Simulation summary

With r2SCAN, we obtain for ordered GaP0.375As0.375Sb0.25 (Pm) (+3.6% shear strain between [001] and [010]) a mean NN distance of 2.421 Å, a min. Sb–1NN distance of 2.558 Å and a distance from Sb to its farthest first-shell neighbor of 2.623 Å. Calculations on Sb3InO4Se2 (Amm2) (at 4 GPa) with PBEsol yield a V/N of 15.8 Å³/atom. Calculations on InBSb2 (R3m) with PBEsol yield a mean density of states in a window of roughly ±0.2 eV centred on EF of 0.231 states/eV per atom and an average Fermi velocity of 4.712 10⁵ m/s. With PBEsol, we obtain for CoAu2Cu (C2/m) (at 3 GPa) a lattice parameter a of 8.607 Å, a cell length b of 2.727 Å, a lattice parameter c of 4.870 Å, a calculated density of 15.23 g cm⁻³, a mean NN distance of 2.643 Å and a min. Co–1NN distance of 2.646 Å. Calculations on Sr2NbTiO6 (P4/mmm) (-0.5% biaxial strain in the (001) plane) with PBEsol yield a strain component in the direction normal to (001) of 0.267 %. With PBEsol, we obtain for ordered GaP0.5As0.5 (P3m1) a V/N of 21.3 Å³/atom. With PET-OMat-S (machine-learned potential), we obtain for Au2Cu2In (P3m1) an E_f of 0.09 eV/atom. With rVV10, we obtain for ordered Hf0.75Zr0.25S2 (P-3m1) a V/N of 22.8 Å³/atom. With PBEsol, we obtain for rock-salt calcium selenide (Fm-3m) (-1.2% uniaxial strain along [111]) a strain energy Es of 0.829 meV per atom and a σ (uniaxial, tension positive) of -0.819 GPa. Calculations on ordered Sn0.5Si0.5O2 (P2) (+2.4% biaxial strain in the (010) plane) with MACE-MPA-0 (machine-learned potential) yield a V/N of 15.2 Å³/atom. Calculations on CaZrCd4Sb4 (P2/m) with PBEsol yield a min. Cd–1NN distance of 2.870 Å and a distance from Cd to its farthest first-shell neighbor of 3.147 Å. With PBEsol, we obtain for TiSi2O6 (C222) a calculated energy band gap of 4.24 eV. With LDA, we obtain for face-centered cubic ruthenium a V/N of 13.1 Å³/atom. Experimentally, Ru (P63/mmc) has a volume of 13.55 Å³/atom (diffraction). With PBE, we obtain for ordered Ga0.5Al0.5P0.5Sb0.5 (R3m) (+1.5% biaxial strain in the (10-10) plane) a strain energy Es of 4.597 meV per atom and an average in-plane normal stress (+ tensile, − compressive) of 1.853 GPa. Calculations on ordered CdSn0.5Ge0.5O3 (R3) with PBE yield an elastic tensor component C33 of 182.5 GPa, an elastic tensor component C44 of 70.43 GPa, a Poisson's ratio (Voigt–Reuss–Hill average) of 0.285, a longitudinal sound velocity vl (polycrystalline) of 5.888 km s⁻¹, a S-wave velocity of the polycrystalline material of 3.226 km s⁻¹ and a Debye characteristic temperature from elastic data of 469.4 K. With CHGNet 0.3.0+D3(BJ) (machine-learned potential), we obtain for cubic cesium lead bromide (Pm-3m) (+1.5% shear strain between [110] and [001]) (remark: without LO-TO splitting) a highest phonon wavenumber at q = 0 (without LO–TO splitting) of 117 cm-1. With PET-OMAD-S+D3(BJ) (machine-learned potential), we obtain for HfSSe (P3m1) (-1% biaxial strain in the (0001) plane) a minimum optical phonon frequency ω_min at the Γ point (imaginary modes negative) of 113.5 cm-1. Calculations on In2PSb (P-4m2) (on the lattice of In2PAs) with HSE06 yield a calculated smallest direct gap of 0.486 eV. Calculations on strontium magnesium tungstate (Sr2MgWO6) (I4/m) with PBEsol yield a V/N of 12.3 Å³/atom. With r2SCAN, we obtain for Na2H3CO4F (P2_1/m) (+2% biaxial strain in the (010) plane) an effective mass of electrons of 0.58 m0. Calculations on hafnium nitride (HfN) (P6_3/mmc) (at 10 GPa) with PBEsol yield a minimum optical phonon frequency ω_min at the Γ point (imaginary modes negative) of 141.9 cm-1. Calculations on YSc2InN4 (Pmm2) (+2.4% biaxial strain in the (001) plane) with PBEsol yield a strain energy Es of 17.34 meV per atom and an average in-plane normal stress (+ tensile, − compressive) of 9.042 GPa. Calculations on K4I3Cl (Pm-3m) with PBE+D3 yield a calculated energy band gap of 4.05 eV. With PBEsol, we obtain for 4H-silver (P6_3/mmc) (started as P63/mmc) a V/N of 16.7 Å³/atom. When it is measured, the volume is 18.04 Å³/atom (diffraction).